TaW2S4Se2 in P3m1 by rev-vdW-DF2 → average volume per atom 20 Å^3/atom
MoCo5Pt6 in Immm, pressurized to 4 GPa by PBEsol → magnetic moment 0.7 μB/atom
C16H22Br6F2As2Sn in P-1 by HSE06+D3(BJ) → computed band gap 3.1 eV
ScPdLiAl in I-4m2 by MACE-MPA-0 (machine-learned potential) (remark: without LO-TO splitting) → maximum zone-center phonon frequency (no LO-TO splitting) 366 1/cm
ClF in P21/c by B3LYP → computed band gap 4.2 eV
Cd7STe6 in I-4m2, with the lattice vectors of Hg7STe6 by PBEsol+D3 → me* 0.05 m_e
Cs2KSnOF5 in I4mm, uniaxially strained by -1.6% along [110] by vdW-DF-cx → computed direct band gap 3.050 eV
YIrAgAl5 in C2/m, uniaxially strained by -2% along [010] by PBEsol → N(E) within ~0.4 eV of EF 0.343 states/eV per atom, E_strain 2.867 meV atom⁻¹, σ (uniaxial, tension positive) -2.732 GPa
CS2 in Cmce by r2SCAN → me* 1.53 m_e
Fe5Ge2 in Ibam, +2% isotropic strain within the (001) plane by r2SCAN (remark: doubtful: it relaxed to a cell whose proportions differ from the given one's by over 8%) → average volume per atom 13 Å^3/atom
C6H3F3 in C2/c by rVV10 → min. optical phonon freq. at Γ (imag. as negative) 24.86 1/cm
Pd5Zn3 in Cmmm, -1.5% isotropic strain within the (010) plane by r2SCAN → N(E) within ~0.2 eV of EF 0.305 states/eV per atom, E_strain 4.446 meV atom⁻¹, half-trace of the in-plane stress tensor (compression negative) -3.501 GPa
Zr2B3 in Cmcm, uniaxially strained by +2% along [001] by r2SCAN → N(E) within ~0.2 eV of EF 0.355 states/eV per atom, E_strain 6.643 meV atom⁻¹, σ (uniaxial, tension positive) 8.996 GPa
K2CaTiSe4 in P1 by r2SCAN0 (remark: doubtful: it includes the strain energy of another functional's geometry) → relative energy vs. P2/m ordering -23.10 meV atom⁻¹
UAsTe in P4/nmm, +1.5% biaxial strain in the (001) plane by PBEsol → average volume per atom 24 Å^3/atom [observed: unstrained UAsTe (P4/nmm): volume = 25.36 Å³/atom (diffraction)]
Ru3Ni in Pmm2 by CHGNet 0.3.0 (machine-learned potential) → average volume per atom 13 Å^3/atom
ZnAlPSe in R3m by HSE06 → computed direct band gap 3.085 eV, hole effective mass (harmonic mean over directions) 0.326 m_e
BaYLiSSe2 in Cmcm by PBEsol → average volume per atom 24 Å^3/atom
CaFe4Sb12 skutterudite, (110)-layered antiferromagnetic order by PBEsol → crystallographic density Dx 7.694 g/cm^3, average nearest-neighbor distance 2.567 angstrom
double perovskite La2FeCoO6 in R-3, uniaxially strained by -2.25% along [0001] by B3PW91 → maximum site-projected spin moment 4.067 μ_B
La2S2Te in Immm by PET-OMat-S (machine-learned potential) → average volume per atom 36 Å^3/atom
CsReCl6 in R-3m, pressurized to 2 GPa by r2SCAN → near-EF spin polarization 100 %, maximum site-projected spin moment 1.670 μ_B
CaYCu2Ga in Imm2 by HISS → average volume per atom 20 Å^3/atom
C6Br4O6Ru2 in C2/m by CHGNet 0.3.0+D3(BJ) (machine-learned potential) → average volume per atom 19 Å^3/atom